GGA-PBEsol predicts that MoTa in Pm-3m (remark: without LO-TO splitting) has a maximum zone-center phonon frequency (no LO-TO splitting) of 229 cm⁻¹. GGA-PBE gives cubic perovskite BaO3Zr (under biaxial strain of -1% in the (111) plane) (remark: without LO-TO splitting) a maximum zone-center phonon frequency (no LO-TO splitting) of 499 cm⁻¹. As measured, unstrained BaO3Zr (cubic perovskite, Pm-3m) has a highest zone-centre phonon of 520 cm⁻¹ (ceramic, IR spectroscopy). GGA-PBEsol gives CuPt-ordered In0.5Ga0.5Sb in R3m (under biaxial strain of +2% in the (0001) plane) (remark: without LO-TO splitting) a maximum zone-center phonon frequency (no LO-TO splitting) of 201 cm⁻¹. SevenNet-l3i5 (machine-learned potential) gives SrMn4O8 in R-3m (remark: without LO-TO splitting) a maximum zone-center phonon frequency (no LO-TO splitting) of 559 cm⁻¹. GGA-PBEsol gives Heusler AlFe2V (under uniaxial strain of -4.5% in the [001] direction) (remark: without LO-TO splitting) a maximum zone-center phonon frequency (no LO-TO splitting) of 428 cm⁻¹. GFN1-xTB (tight binding) gives Ge3Si in R3m (remark: without LO-TO splitting) a maximum zone-center phonon frequency (no LO-TO splitting) of 322 cm⁻¹. GGA-PBE predicts that a nanosheet of GeSe (under an in-plane biaxial strain of -1%) (remark: without LO-TO splitting) has a maximum zone-center phonon frequency (no LO-TO splitting) of 228 cm⁻¹. rigid-ion Morse (force field) gives ordered Mg0.25Zn0.75O in P3m1 (under biaxial strain of -1.2% in the (11-20) plane) (remark: without LO-TO splitting) a maximum zone-center phonon frequency (no LO-TO splitting) of 681 cm⁻¹.